Formula; Space group; Case; experiment; Functional; Computed band gap [eV]
ZnNaRb2F6; Fm-3m; -; -; HSE; 0.00
ordered In0.5Al0.5Bi; I-42d; in the InGaBi2 lattice; -; GAM; 0.00
Sr2OBr2; Ibam; -; -; HSE; 4.72
TiRuAl2; F-43m; -; -; vdW-DF3-opt2; 0.47
In3AlAs2Sb2; Cmm2; -0.5% uniaxial strain along [010]; -; HSE; 0.55
MgSnO3; Pnma; -; MgSnO3 (phase not stated): optical gap = 3.38 eV (film, direct allowed, spray-deposited from 1:1 Mg:Sn solution, annealed at 500 C, Tauc plot); GGA-PBEsol; 2.24
TaB2; Pmmn; in the WB2 lattice; unstrained TaB2 (P6/mmm): band gap = 0 eV (metallic, no gap); DFT-LDA; 0.00
ordered Cd0.5Mg0.5S0.75Se0.25; Amm2; -; -; DFT-LDA; 1.46
TaV2; P-3m1; -; TaV2 (C-15, Fd-3m): band gap = 0 eV (a metal, no gap); HISS+SOC; 0.00
KBrF6; R-3m; -; -; GGA-PBEsol; 3.83
Mg4KSb3; P4/mmm; -; -; r²SCAN; 1.06
CrNi3Zn2; P4/mmm; on the lattice of MoNi3Zn2; -; AM05; 0.00
AlIn2N3; P3m1; pressure: 10 GPa; -; r²SCAN; 0.84
ordered Sn0.5Ge0.5N; I-42d; in the ZnGeN2 lattice; -; r²SCAN; 0.00
ZnSbAs; P3m1; in the HgSbAs lattice; -; r²SCAN; 0.00
GaCd2AgS4; I-42m; -; GaCd2AgS4 (Pmn21): band gap = 2.15 eV (300 K); HISS; 2.60
Zn2AgBa; R-3m; -; -; OFR2; 0.00
ZrNi5; Cmmm; -; ZrNi5 (AuBe5 type, F-43m): band gap = 0 eV (a metal, no gap); DFT-LDA; 0.00
ordered Mg0.5Cd0.5Se0.5S0.5; Pmm2; under biaxial strain of -2.25% in the (001) plane, other dimensions fixed; -; HSE; 1.63
Sn2Co; I4/mcm; +1.5% [110] uniaxial strain; -; GGA-PBEsol; 0.00
ordered In0.2Ga0.8As; I-4; -; In0.2Ga0.8As (alloy, F-43m): band gap = 1.13 eV (film, 300 K, direct, epitaxial single crystal on (100) GaAs, n = 1e17 to 1e18 cm-3, electroreflectance); HISS+SOC; 1.34
AlNi7; I4/mmm; -0.75% equibiaxial strain in (100); -; GGA-PBEsol; 0.00
ordered In2Al0.5Ga0.5N2Sb; P1; -; -; HSE; 0.00
Ba2SH2; P-3m1; pressure: 4.5 GPa; -; MN15-L; 1.78